1. LiFeSn2O6(001) (space group C2/c, No. 15), 11.0 Å thin film: HSE06 (remark: not the ground state; doubtful: the result may have an error that comes from the set-up or the analysis) largest single-site spin moment (m_max) 4.117 μ_B
2. PrBi2O4Br (space group P4/mmm, No. 123): HSEsol (remark: doubtful: the run may have ended in a false, metastable or unconverged electronic or spin state) largest single-site spin moment (m_max) 1.799 μ_B
3. USbTe (space group P4/nmm): HSE06 largest single-site spin moment (m_max) 2.633 μ_B [experimental value: ordered moment 1.93 μB (tetragonal P4/nmm, single crystal, for U, magnetization)]
4. RbTmO2 (space group R-3m): HSE06 largest single-site spin moment (m_max) 1.946 μ_B
5. HfPtS2Se2 (space group P-3m1), Br substituting for Se, 1 in 8: MS0 largest single-site spin moment (m_max) 0.089 μ_B
6. CrGaSe3 (space group Cmc2_1, No. 36): sX-LDA (remark: doubtful: the run may have ended in a false, metastable or unconverged electronic or spin state) largest single-site spin moment (m_max) 3.624 μ_B
7. cubic TlMnCl3: LDA largest single-site spin moment (m_max) 4.400 μ_B [experimental value: TlMnCl3 (phase not stated): ordered moment 4.7 μB (for Mn, 4.2 K, neutron diffraction)]
8. CaCuF5 (space group C2/c, No. 15): SOGGA11 (remark: not the ground state; doubtful: the moment doesn't fit the electron count, so bands are partly filled on this k-mesh) largest single-site spin moment (m_max) 0.660 μ_B
9. wolframite-type NiMoO4 (space group P2/c, No. 13): WC (remark: not the ground state) largest single-site spin moment (m_max) 1.499 μ_B [experimental value: NiMoO4 (C2/m): ordered moment 1.45 μB (for Ni, 1.5 K, neutron powder diffraction)]
10. GdTlSe2 (space group R-3m, No. 166): MGGAC largest single-site spin moment (m_max) 6.817 μ_B
11. MgMnBi2S4Br2 (space group C2/m, No. 12): LDA (remark: not the ground state) largest single-site spin moment (m_max) 4.197 μ_B
12. Mg5VO6 (space group C2/m, No. 12): r²SCAN largest single-site spin moment (m_max) 2.374 μ_B
13. NaTbS2 (space group R-3m, No. 166): HLE17 largest single-site spin moment (m_max) 5.515 μ_B
14. NaBa3RuO6 (space group R-3c, No. 167): LDA (remark: not the ground state) largest single-site spin moment (m_max) 1.822 μ_B
15. TiGa3O6 (space group R3, No. 146): HSE06 largest single-site spin moment (m_max) 0.880 μ_B
16. MgSnF6 (space group R-3, No. 148), Sb_{Sn}, 1 out of 4: HSE06 (remark: doubtful: differences from other cells or methods may come from unequal k-meshes, smearings or other settings) largest single-site spin moment (m_max) 0.254 μ_B
17. pseudo-hollandite TlCr5S8: SCAN+rVV10 (remark: not the ground state) largest single-site spin moment (m_max) 2.996 μ_B
18. Sr4IrRuO8 (space group Cmmm, No. 65): r²SCAN (remark: doubtful: differences from other cells or methods may come from unequal k-meshes, smearings or other settings) largest single-site spin moment (m_max) 1.363 μ_B
19. fluorite PuO2: HSE06 largest single-site spin moment (m_max) 3.728 μ_B
20. CsSrF3 (space group Pm-3m, No. 221), S_{F}, 1 out of 21: HSE06 (remark: doubtful: two programs disagree under PBEsol) largest single-site spin moment (m_max) 0.789 μ_B
21. HfCrFeAl (space group F-43m, No. 216): PBEsol+SOC largest single-site spin moment (m_max) 2.506 μ_B, maximum absolute local orbital moment 0.051 μ_B
22. RbFeO6I (space group P312), (11-20) surface, 7.5 Å film: vdW-DF-cx largest single-site spin moment (m_max) 3.942 μ_B
23. MnN4H8Cl2 (space group C2/m): SCAN+rVV10 largest single-site spin moment (m_max) 4.530 μ_B
24. MgNi3F8 (space group R-3m, No. 166), ultrathin sheet, number of layers: 1: HSE06 largest single-site spin moment (m_max) 1.725 μ_B
25. Rb2ReFCl5 (space group I4mm, No. 107), neutral Vac_{F}, cell size N_atoms = 36: r²SCAN (remark: doubtful: two programs disagree under PBEsol) largest single-site spin moment (m_max) 2.590 μ_B
26. FeCl4 (space group Cmmm, No. 65): r²SCAN largest single-site spin moment (m_max) 3.373 μ_B
27. PdCuBr6 (space group C2/m, No. 12): r2SCAN+D3(BJ) largest single-site spin moment (m_max) 0.483 μ_B
28. CsCaMnCl6 (space group C2, No. 5): LDA largest single-site spin moment (m_max) 3.712 μ_B
29. SrH2S2 (space group P-3m1, No. 164), neutral Vac_{Sr}, cell size N_atoms = 45: r2SCAN+D3(BJ) (remark: doubtful: the result may have an error that comes from the set-up or the analysis) largest single-site spin moment (m_max) 0.064 μ_B
30. delafossite LaCuO2 (space group R-3m, No. 166), Mo_{Cu}, 1 out of 8: GGA-PBEsol (remark: doubtful: differences from other cells or methods may come from unequal k-meshes, smearings or other settings) largest single-site spin moment (m_max) 2.296 μ_B
31. CuCr4AlSe8 (space group F-43m, No. 216): AM05 largest single-site spin moment (m_max) 3.189 μ_B
32. CrIr3 (space group Pm-3m, No. 221): OFR2 largest single-site spin moment (m_max) 1.889 μ_B